Simulation summary

formula	space group	case	theory	remark	result	lab value
monoclinic BiNbO4	C2/c	-1% (001) biaxial strain	GGA-PBEsol	-	computed bandgap energy 2.51 eV	unstrained BiNbO4 (phase not stated): band gap = 3.5 eV
B2 RuSi	-	under +2.25% shear between [110] and [001]	r2SCAN meta-GGA	-	density of states within about 0.2 eV of the Fermi energy 0.098 states/eV per atom; elastic strain energy 1.669 meV/atom; shear stress σs 1.988 GPa	-
Li4Br2IClF4	Amm2	-	GGA-PBEsol	doubtful	⟨ε∞⟩ 3.096; directionally averaged long-wavelength refractive index 1.760	-
KTe	Pbam	-	revPBE0	-	computed minimum direct energy gap 2.319 eV	-
L21 Co2MnGa	-	-1% (111) biaxial strain	HSE06 hybrid DFT	-	total magnetic moment per atom 1.85 μ_B/atom	unstrained Co2MnGa (Fm-3m): saturation moment per atom = 1.02 μB
Pt5In	P-62m	-0.8% biaxial strain in the (0001) plane	r2SCAN meta-GGA	-	relative change in the (0001) interplanar spacing 0.989 %	-
monoclinic Ra2BaSr3Se6	Cm	-	DD-r2SCANH	-	computed bandgap energy 3.65 eV	-
hexagonal W	P6/mmm	-	AM05	-	V/N 16.0 Å3/atom	W (Im-3m): volume = 15.85 Å³/atom (diffraction)
rhombohedral PdPt2Bi2	R-3m	-2% (0001) biaxial strain	HSE06 hybrid DFT	-	computed bandgap energy 0.00 eV	-
hexagonal Fe3GaSi2	P6/mmm	-0.8% (0001) biaxial strain	AM05	-	density of states within about 0.4 eV of the Fermi energy 0.523 states/eV per atom; largest local magnetic moment (spin contribution) 1.536 Bohr magnetons	-
monoclinic RhPt5	C2/m	ε_[100] = +3.6%, uniaxial	optB88-vdW	-	density of states within about 0.2 eV of the Fermi energy 1.983 states/eV per atom; elastic strain energy 10.30 meV/atom; uniaxial tensile stress (negative in compression) 5.679 GPa	-
cubic BAs	-	ε_[110] = +1.6%, uniaxial	GFN1-xTB (tight binding)	-	lowest zone-center optical phonon frequency (negative if imaginary) 684.2 cm⁻¹	-
orthorhombic TiIrPtNi	Pmmm	-	HSE06 hybrid DFT	-	mean carrier speed at the Fermi energy 3.745 10⁵ m/s; polycrystalline Poisson's ratio ν (Hill average) 0.284; longitudinal acoustic velocity (polycrystalline average) 5.437 km s⁻¹; shear sound speed (polycrystalline) 2.987 km s⁻¹; ΘD (elastic) 416.4 K	-
tetragonal ScZnGa5	P4/mmm	-	GGA-PBEsol	-	intrinsic resistivity at 300 K 21.8 micro-ohm cm	-
rhombohedral LaAlO3	R-3c	ε_biax = -4.5% in the (0001) plane, all other strains zero	r2SCAN+D3(BJ)-ATM	-	lowest zone-center optical phonon frequency (negative if imaginary) 189.4 cm⁻¹; ⟨ε∞⟩ 4.468; directionally averaged long-wavelength refractive index 2.114; Δn (ne − no) -0.002	unstrained LaAlO3 (R-3c): refractive index = 2 (at 1240 nm, spectroscopic ellipsometry); unstrained LaAlO3 (perovskite, R-3c): electronic permittivity = 4.51 (single crystal, FTIR reflectivity with factorized TO-LO fit)
rhombohedral Sr2AgO2Br	R-3m	-	HSE06 hybrid DFT	-	computed bandgap energy 4.20 eV	-